Computed values

formula & symmetry & functional & remark & result & observed \\
\hline
RhMn₃As₄ & Pm, no. 6 & DFT-r2SCAN & - & largest atom-resolved magnetic moment 3.18 μ_B; net magnetization 0.74 T & - \\
monoclinic sodium nickel oxide & - & DFT-r2SCAN & the magnetic order is undecided & largest atom-resolved magnetic moment 0.84 μ_B; net magnetization 0.30 T; energy of the lowest non-ferromagnetic order relative to the ferromagnetic state 0.0 meV per magnetic atom & ordered moment = 1 μB (monoclinic Jahn-Teller distorted layered structure, powder, for Ni, neutron diffraction) \\
Co₅MoTi₆ & P4/mmm, no. 123 & DFT-r2SCAN & the magnetic order is undecided & largest atom-resolved magnetic moment 1.44 μ_B; net magnetization 0.27 T; abs((N_↑ − N_↓)/(N_↑ + N_↓)) at E_F 39 %; energy of the lowest non-ferromagnetic order relative to the ferromagnetic state 1 meV per magnetic atom & - \\
L12 NiPt3 & Pm-3m & DFT-r2SCAN & - & largest atom-resolved magnetic moment 1.08 μ_B; net magnetization 0.00 T; abs((N_↑ − N_↓)/(N_↑ + N_↓)) at E_F 0.00 %; energy of the lowest non-ferromagnetic order relative to the ferromagnetic state -24 meV per magnetic atom & - \\
Fe₇Mn & Im3̄m, no. 229 & DFT-r2SCAN & - & largest atom-resolved magnetic moment 3.40 μ_B; net magnetization 2.67 T; abs((N_↑ − N_↓)/(N_↑ + N_↓)) at E_F 57 %; energy of the lowest non-ferromagnetic order relative to the ferromagnetic state 25 meV per magnetic atom & - \\
Cr₇P₆O₂₄ & P1̄, no. 2 & DFT-HSE06 & - & largest atom-resolved magnetic moment 3.15 μ_B; net magnetization 0.00 T; energy of the lowest non-ferromagnetic order relative to the ferromagnetic state -16 meV per magnetic atom & - \\
Ca2Mn2C3 & C2/m & DFT-r2SCAN & - & largest atom-resolved magnetic moment 1.30 μ_B; net magnetization 0.00 T; abs((N_↑ − N_↓)/(N_↑ + N_↓)) at E_F 0.00 %; energy of the lowest non-ferromagnetic order relative to the ferromagnetic state -11 meV per magnetic atom & - \\
Cs4CrSe4 & P42/nmc & r2SCAN+rVV10 & the magnetic order is undecided & largest atom-resolved magnetic moment 2.04 μ_B; net magnetization 0.07 T; energy of the lowest non-ferromagnetic order relative to the ferromagnetic state 0.0 meV per magnetic atom & - \\
Mn₂CdI₆ & P3̄1m, no. 162 & r2SCAN+U+rVV10 & - & largest atom-resolved magnetic moment 4.63 μ_B; net magnetization 0.00 T; energy of the lowest non-ferromagnetic order relative to the ferromagnetic state -1 meV per magnetic atom & - \\
MgNi2F6 & P-31m & r2SCAN+U & the magnetic order is undecided & largest atom-resolved magnetic moment 1.75 μ_B; net magnetization 0.00 T; energy of the lowest non-ferromagnetic order relative to the ferromagnetic state 0.0 meV per magnetic atom & - \\
Pt₃CeSi & P4mm, no. 99 & DFT-r2SCAN & the magnetic order is undecided & largest atom-resolved magnetic moment 0.89 μ_B; net magnetization 0.00 T; abs((N_↑ − N_↓)/(N_↑ + N_↓)) at E_F 0.00 %; energy of the lowest non-ferromagnetic order relative to the ferromagnetic state -2 meV per magnetic atom & ordered moment = 0.16 μB (for Ce, collinear, Q = (0,0,1/2)) \\
Ni₂Na₃O₅ & P1̄, no. 2 & r2SCAN+U & - & largest atom-resolved magnetic moment 1.01 μ_B; net magnetization 0.00 T; energy of the lowest non-ferromagnetic order relative to the ferromagnetic state -3 meV per magnetic atom & - \\
TiFe6Al6 & Immm & DFT-r2SCAN & - & largest atom-resolved magnetic moment 2.16 μ_B; net magnetization 0.80 T; abs((N_↑ − N_↓)/(N_↑ + N_↓)) at E_F 16 %; energy of the lowest non-ferromagnetic order relative to the ferromagnetic state 28.1 meV per magnetic atom & - \\
V₂HfO₆ & Pbcn, no. 60 & DFT-HSE06 & the magnetic order is undecided & largest atom-resolved magnetic moment 0.75 μ_B; net magnetization 0.26 T; energy of the lowest non-ferromagnetic order relative to the ferromagnetic state 0.0 meV per magnetic atom & - \\
V₂TiO₄ & Cmmm, no. 65 & r2SCAN+U & - & largest atom-resolved magnetic moment 2.11 μ_B; net magnetization 0.00 T; energy of the lowest non-ferromagnetic order relative to the ferromagnetic state -213 meV per magnetic atom & - \\
Mn₄Zr₃Ge₄ & Immm, no. 71 & DFT-r2SCAN & - & largest atom-resolved magnetic moment 3.29 μ_B; net magnetization 0.00 T; abs((N_↑ − N_↓)/(N_↑ + N_↓)) at E_F 0.00 %; energy of the lowest non-ferromagnetic order relative to the ferromagnetic state -79 meV per magnetic atom & - \\
KMn3O6 & C2/m & r2SCAN+U & - & largest atom-resolved magnetic moment 3.37 μ_B; net magnetization 0.00 T; energy of the lowest non-ferromagnetic order relative to the ferromagnetic state -9 meV per magnetic atom & - \\
Co₃Fe₂Ge & P3̄m1, no. 164 & DFT-r2SCAN & - & largest atom-resolved magnetic moment 3.16 μ_B; net magnetization 1.83 T; abs((N_↑ − N_↓)/(N_↑ + N_↓)) at E_F 39 %; energy of the lowest non-ferromagnetic order relative to the ferromagnetic state 106 meV per magnetic atom & - \\
Mn₂NiS₄ & Imma, no. 74 & DFT-r2SCAN & - & largest atom-resolved magnetic moment 3.84 μ_B; net magnetization 0.58 T; abs((N_↑ − N_↓)/(N_↑ + N_↓)) at E_F 37 %; energy of the lowest non-ferromagnetic order relative to the ferromagnetic state 51 meV per magnetic atom & - \\
Co2SiO4 & Fd-3m & DFT-HSE06 & the magnetic order is undecided & largest atom-resolved magnetic moment 2.64 μ_B; net magnetization 1.04 T; energy of the lowest non-ferromagnetic order relative to the ferromagnetic state 28 meV per magnetic atom & Co2SiO4 (orthorhombic, Pnma): ordered moment = 3.3 μB (for Co, 4.2 K) \\
AlCoSc & Cmcm, no. 63 & DFT-r2SCAN & - & largest atom-resolved magnetic moment 1.42 μ_B; net magnetization 0.00 T; abs((N_↑ − N_↓)/(N_↑ + N_↓)) at E_F 0.00 %; energy of the lowest non-ferromagnetic order relative to the ferromagnetic state -28 meV per magnetic atom & - \\
RuZnLaBaO₆ & P1, no. 1 & DFT-r2SCAN & - & largest atom-resolved magnetic moment 1.53 μ_B; net magnetization 0.00 T; energy of the lowest non-ferromagnetic order relative to the ferromagnetic state -22 meV per magnetic atom & - \\
CaVO2 & R-3m & r2SCANh & - & largest atom-resolved magnetic moment 2.20 μ_B; net magnetization 0.00 T; energy of the lowest non-ferromagnetic order relative to the ferromagnetic state -138 meV per magnetic atom & - \\
Al₂FeLi₃O₆ & C2/m, no. 12 & r2SCAN+U & - & largest atom-resolved magnetic moment 3.99 μ_B; net magnetization 0.00 T; energy of the lowest non-ferromagnetic order relative to the ferromagnetic state -1 meV per magnetic atom & - \\
Fe2CoB2 & P4/mbm & DFT-r2SCAN & - & largest atom-resolved magnetic moment 2.36 μ_B; net magnetization 1.68 T; abs((N_↑ − N_↓)/(N_↑ + N_↓)) at E_F 45 %; energy of the lowest non-ferromagnetic order relative to the ferromagnetic state 116 meV per magnetic atom & - \\
SrV₂O₁₀P₂ & Fdd2, no. 43 & r2SCAN+U & the magnetic order is undecided & largest atom-resolved magnetic moment 0.75 μ_B; net magnetization 0.14 T; energy of the lowest non-ferromagnetic order relative to the ferromagnetic state 0.0 meV per magnetic atom & ordered moment = 0.9 μB (powder, for V, 1.8 K, saturation magnetization per V) \\
Pd₇Fe₅ & P4/mmm, no. 123 & DFT-r2SCAN & - & largest atom-resolved magnetic moment 3.53 μ_B; net magnetization 1.28 T; abs((N_↑ − N_↓)/(N_↑ + N_↓)) at E_F 56 %; energy of the lowest non-ferromagnetic order relative to the ferromagnetic state 34 meV per magnetic atom & - \\
Ni₃Cs₄F₁₀ & Cmce, no. 64 & r2SCAN+U & - & largest atom-resolved magnetic moment 1.73 μ_B; net magnetization 0.00 T; energy of the lowest non-ferromagnetic order relative to the ferromagnetic state -14 meV per magnetic atom & - \\
Na2MnO3 & C2/m & DFT-HSE06 & - & largest atom-resolved magnetic moment 2.67 μ_B; net magnetization 0.00 T; energy of the lowest non-ferromagnetic order relative to the ferromagnetic state -19 meV per magnetic atom & - \\
CuCo₂Ge₂ & Pmma, no. 51 & DFT-r2SCAN & - & largest atom-resolved magnetic moment 0.76 μ_B; net magnetization 0.16 T; abs((N_↑ − N_↓)/(N_↑ + N_↓)) at E_F 0.00 %; energy of the lowest non-ferromagnetic order relative to the ferromagnetic state 8.1 meV per magnetic atom & - \\
cobalt trifluoride & R3̄c, no. 167 & DFT-HSE06 & - & largest atom-resolved magnetic moment 3.17 μ_B; net magnetization 0.00 T; energy of the lowest non-ferromagnetic order relative to the ferromagnetic state -138 meV per magnetic atom & ordered moment = 4.4 μB (for Co, 4.2 K) \\
Cu₂Bi₃Sb₃O₁₄ & R3̄m, no. 166 & DFT-r2SCAN & the magnetic order is undecided & largest atom-resolved magnetic moment 0.77 μ_B; net magnetization 0.08 T; abs((N_↑ − N_↓)/(N_↑ + N_↓)) at E_F 100 %; energy of the lowest non-ferromagnetic order relative to the ferromagnetic state 1 meV per magnetic atom & - \\